A sheet of SnPbO2 was studied in r2SCAN+rVV10, where its ionization energy equals 4.91 eV.
Ta-site Sc in tetragonal Ta2Si (ditantalum silicide) [I4/mcm, no. 140] (sublattice concentration 1/16) was studied in DFT-r2SCAN, where its substitution energy equals 0.08 eV.
Within SCC-DFTB (tight binding), rhombohedral Ag (elemental silver) [R-3m, no. 166] is found to have an atomic volume of 19.3 Å3/atom. Experiment gives Ag (Fm-3m) a volume of 17.05 Å³/atom (293 K, diffraction).
Within DFT-PBEsol, a neutral Sc-on-In antisite in ScInGa2O6 [R3] (40-atom cell) is found to have a mean outward relaxation of the nearest neighbours around the defect of -0.053 Å and a max. displacement of host atoms of 0.071 Å.
A thin (001)-oriented layer of Ni-Cu compound NiCu6 (approximately 8 Å thick, {311} in cubic notation, with ruthenium replacing the outermost copper) was studied in WC, where its average DOS within approximately ±0.2 eV of the Fermi level equals 1.339 states/eV per atom, its spin polarization P close to the Fermi level equals -25.06 % and its largest on-site spin moment equals 0.451 μB.
Within HSE06+D3(BJ), Bi4Sb3AsSe6Te6 [Pm] (remark: doubtful: it includes the strain energy of another functional's geometry) is found to have an energy of mixing ΔE_mix (reference states: Bi2Sb2Se3Te3 and Bi2As2Se3Te3, both in space group Cm) of 1.861 meV/atom.
Within DFT-PBE, a (110)-oriented surface of chalcopyrite MgSnAs2 [I-42d, no. 122] (t_film = 8.7 Å) is found to have a surface energy per unit area of 0.54 J/m2.
Within DFT-PBEsol, a (110)-oriented surface of zincblende Si0.5Ge0.5 (9.8 Å slab, dangling bonds saturated with H) is found to have a CBM depth below vacuum of 3.49 eV.
Within DFT-PBEsol, Pb-site Bi in orthorhombic barium lead zirconium oxide (BaPbZr2O6) [Pmm2, no. 25] (sublattice concentration 1/4) is found to have a total spin moment per cell of 0.997 μB and a largest on-site spin moment of 0.273 μB.
Fe-site Ru in tetragonal Ti-Mn-Fe compound Ti2MnFe [P4/mmm, no. 123] (1-in-8 doping, with +1.5% equibiaxial strain parallel to (001)) was studied in DFT-r2SCAN (remark: doubtful), where its average DOS within approximately ±0.4 eV of the Fermi level equals 0.686 states/eV per atom, its spin polarization P close to the Fermi level equals -50.83 %, its total spin moment per cell equals 7.301 μB and its largest on-site spin moment equals 1.651 μB.
Within DFT-PBE, a neutral Pd vacancy defect (next to 4 Se and 2 Te) in monoclinic ordered PdTe0.5Se1.5 [Pc, no. 7] (supercell size: 24 atoms, reference: pure elements) (remark: doubtful: it includes the strain energy of another functional's geometry) is found to have a formation enthalpy of 0.57 eV.
Within DFT-PBE, the (110) surface of VCoSi [F-43m] (11.5 Å film) is found to have a mean nearest-neighbor separation of 2.294 Å, a slab thickness between the outermost nuclei of 9.495 Å and a shortest nearest-neighbor distance of 2.249 Å.
A (001)-oriented surface of orthorhombic CsSrBr3 (cesium strontium bromide) [Pnma, no. 62] (t_film = 8.1 Å) was studied in rSCAN, where its CBM depth below vacuum equals 1.92 eV.
Hf-site Sc in tetragonal HfC (hafnium monocarbide) [I4/mmm, no. 139] (biaxial ε∥ = +0.5% on (001), 12.5% Sc) was studied in DFT-PBEsol, where its average DOS within approximately ±0.4 eV of the Fermi level equals 0.193 states/eV per atom.
Within PBE+D3(BJ), Se-site Br in trigonal W3MoS7Se [P3m1, no. 156] (sublattice concentration 1/4) is found to have a cell length a of 3.162 Å, a c lattice constant of 24.49 Å, a mean dopant–neighbour distance over the 3 closest atoms of 2.636 Å and a change in cell volume per atom of 0.076 %.
Within DFT-PBEsol, a (110)-oriented surface of tetragonal zirconium tantalum carbide (ZrTaC2) [P4/mmm, no. 123] (t_film = 6.9 Å) is found to have an average DOS within approximately ±0.2 eV of the Fermi level of 0.283 states/eV per atom.